DFT results

## chalcopyrite silver aluminum telluride
DFT (r2SCAN) results
volume: 30.7 Å³/atom
measured: volume = 29.31 Å³/atom (diffraction)

## TiS2 (titanium disulfide) [P4_2/mnm, no. 136]
DFT (PBEsol) results
volume: 18.9 Å³/atom
measured: TiS2 (C2/m): volume = 39.12 Å³/atom (diffraction)

## Nb10PbSi [C2/m, no. 12]
hybrid DFT (HSE06) results
volume: 17.9 Å³/atom

## Ca2STe [R3m, no. 160]
hybrid DFT (HSE06) results
volume: 37.3 Å³/atom

## SnSTe [I2_12_12_1, no. 24], -2% strain applied along the [100] axis
PBEsol+D3 results
remark: doubtful: it relaxed to a cell whose proportions differ from the given one's by over 8%
volume: 30.7 Å³/atom

## Ag2ZnSiS4 [I-42m, no. 121]
hybrid DFT (HSE06) results
volume: 21.0 Å³/atom

## CaBiTe3 [C2/m, no. 12]
vdW-DF3-opt2 results
volume: 40.0 Å³/atom

## Ni6Ge2Si [P-62m]
DFT (PBEsol) results
volume: 11.3 Å³/atom

## PtGe2 (platinum digermanide) [Pnnm, no. 58]
HISS results
volume: 17.3 Å³/atom
measured: volume = 17.39 Å³/atom (diffraction)

## Ge7Sn9 [P3m1]
DFT (PBEsol) results
volume: 29.4 Å³/atom

## Ca2Na2SeTeF2 [P4mm, no. 99]
HISS results
volume: 21.0 Å³/atom

## Ca2AuBi [Fm-3m, no. 225], (001)-plane biaxial strain: -1.5%
DFT (PBEsol) results
volume: 25.7 Å³/atom

## Hf2Mn3Fe [R-3m, no. 166]
HSEsol results
remark: doubtful
volume: 16.7 Å³/atom

## WCu4 [R-3m, no. 166]
HISS results
volume: 13.0 Å³/atom

## CuAl7 [P4/mmm]
DFT (r2SCAN) results
volume: 15.3 Å³/atom

## InCu2PSe4 [I-42m, no. 121]
hybrid DFT (HSE06) results
volume: 24.2 Å³/atom

## BiSbSTe2 [P2/m, no. 10]
DFT (LDA) results
volume: 29.0 Å³/atom

## Ti2HgCl4 [C2/m], at 0.5 GPa
r2SCAN+D3(BJ) results
volume: 23.6 Å³/atom

## FeSnF6 [R-3, no. 148]
vdW-DF results
volume: 13.7 Å³/atom
measured: volume = 14.09 Å³/atom (diffraction)

## Ba3SrAg4P2As2 [Cm, no. 8]
DFT (r2SCAN) results
volume: 26.3 Å³/atom

## MoPt2-type WPt2, under 12 GPa pressure
rev-vdW-DF2 results
volume: 14.8 Å³/atom

## Li2Ga2Se3Te [C2, no. 5], (010)-plane biaxial strain: -1%
DFT (r2SCAN) results
volume: 24.7 Å³/atom

## Ge4SSe2Te [P4mm, no. 99]
DFT (PBEsol) results
volume: 22.4 Å³/atom

## ScAuO2 [P6_3/mmc, no. 194]
r2SCAN+rVV10 results
volume: 13.6 Å³/atom

## PdAuAgSn2 [P3m1, no. 156]
hybrid DFT (HSE06) results
volume: 20.7 Å³/atom

## Mo2WAl [Fm-3m, no. 225]
hybrid DFT (HSE06) results
volume: 15.2 Å³/atom

## AlSb (aluminum antimonide) [F-43m, no. 216], -1% strain applied along the [111] axis
DFT (r2SCAN) results
volume: 29.4 Å³/atom
measured: unstrained AlSb (F-43m): volume = 28.86 Å³/atom (diffraction)

## wurtzite zinc oxide [P6_3mc, no. 186]
optB88-vdW results
volume: 12.1 Å³/atom
measured: volume = 11.90 Å³/atom (293 K, diffraction)

## LaNi5Al2 [I4/mmm, no. 139]
hybrid DFT (HSE06) results
volume: 13.6 Å³/atom

## Ga3AlSeTeS4 [Cm, no. 8]
DFT (r2SCAN) results
volume: 24.1 Å³/atom

## BaCaZn2Ge2 [Imm2]
HISS results
volume: 25.1 Å³/atom

## CaLaIrIn [Amm2]
hybrid DFT (HSE06) results
volume: 27.1 Å³/atom